| crystal | space group | case | experimental value | functional | remark | result |
|---|---|---|---|---|---|---|
| MgO4Zn3 | No. 156 | -1% isotropic strain within the (0001) plane | Mg0.25Zn0.75O (alloy, wurtzite, P63mc): band gap 3.8 eV (film, 300 K, optical absorption) | HSE06@PBE | - | computed minimum direct band gap 2.881 eV |
| alpha-Ga2O3 | R-3c | -2% biaxial strain in the (0001) plane | unstrained Ga2O3 (α, corundum, R-3c): band gap 5.1 eV | HSE06@PBE | - | computed E_gap 4.7 eV |
| beta-MgCl2 | P-3m1 | - | MgCl2 (R-3m): band gap 9.2 eV | GW (G0W0 from PBE) | - | computed minimum direct band gap 8.172 eV |
| full-Heusler MnRh2Ti | - | - | - | RPBE | - | magnetic moment per atom 1.2 μB/atom |
| Cd3SSe2 | R3 | +2% biaxial strain in the (0001) plane | - | PBE+D3(BJ) | - | hole eff. mass (directional harmonic avg.) 0.203 m0 |
| AgCoCu2 | No. 47 | - | - | MACE-MPA-0 (machine-learned potential) | - | average volume per atom 13 Å^3/atom |
| Nb2Mo4Co7 | R3m | - | - | PW91 | doubtful: it includes the strain energy of another functional's geometry | formation energy -0.1 eV per atom |
| HfTiO4 | I-4m2 | - | - | GGA-PBEsol | - | computed minimum direct band gap 2.460 eV |
| cubic O3SnSr | No. 221 | - | O3SnSr (Pnma): volume 13.13 Å³/atom (diffraction) | GGA-PBE | - | average volume per atom 14 Å^3/atom |
| Hf2Se8SnV | No. 164 | shear strain of +3% between the [11-20] and [1-100] directions | - | PBE+D3(BJ) | - | computed E_gap 0.0 eV |
| B7N8Sc | No. 38 | - | - | PET-OMAD-S+D3(BJ) (machine-learned potential) | without LO-TO splitting | top zone-centre optical mode 1557 cm-1 |
| MgO6Sn5 | No. 99 | (001) in-plane biaxial strain of +1.6%, no out-of-plane cell relaxation | - | PET-OMat-S+D3(BJ) (machine-learned potential) | - | strain energy E_s 4.518 meV/atom; average in-plane stress (tensile positive) 2.582 GPa |
| Hf2Se4Te2Zr | No. 156 | - | - | r²SCAN | doubtful: it includes the strain energy of another functional's geometry | formation energy -1.4 eV per atom |
| BiFe3O6 | No. 63 | - | - | PBE+U | - | average volume per atom 14 Å^3/atom |
| FeSe | Fm-3m | - | - | HSEsol | not the ground state | maximum local spin moment 3.648 μB |
| cubic OSZr | - | - | - | GGA-PBE | - | electron effective mass m* 0.98 m0 |